Calculated properties

At the r2SCAN level, B₄HfMn [Cmmm, #65] shows a volume per atom of 9 Å³/atom.
At the r2SCAN level, CoPd4Pt2Cu [P4/mmm] shows a volume per atom of 14 Å³/atom.
At the HSE06+D3 level, W6Mo3Se26S16 [P3] shows a volume per atom of 24 Å³/atom.
According to HSE06+D3, Li2HfBr6 [P-31m] has a volume per atom of 25 Å³/atom.
At the r2SCAN level, In2Sn2O7 [Pnma] shows a volume per atom of 12 Å³/atom.
At the r2SCAN level, potassium aluminate [I-42d, #122] shows a volume per atom of 14 Å³/atom. Experiment gives KAlO2 (Pbca) a volume of 14.35 Å³/atom (300 K, diffraction).
At the r2SCAN level, Ba₂InO₆V [Fm-3m, #225] shows a volume per atom of 13 Å³/atom.
According to r2SCAN, Au₃In₂ [P-3m1, #164] has a volume per atom of 21 Å³/atom.
At the r2SCAN level, W3Rh2SiC [Fd-3m] shows a volume per atom of 13 Å³/atom.
At the r2SCAN0 level, Ca₇HgO₁₆Sr₈ [Fmmm, #69] shows a volume per atom of 15 Å³/atom.
At the r2SCAN level, Ga₂IrNiTh [P4/nmm, #129] shows a volume per atom of 18 Å³/atom.
According to r2SCAN, Hf₃O₈Si [I-42m, #121] has a volume per atom of 11 Å³/atom.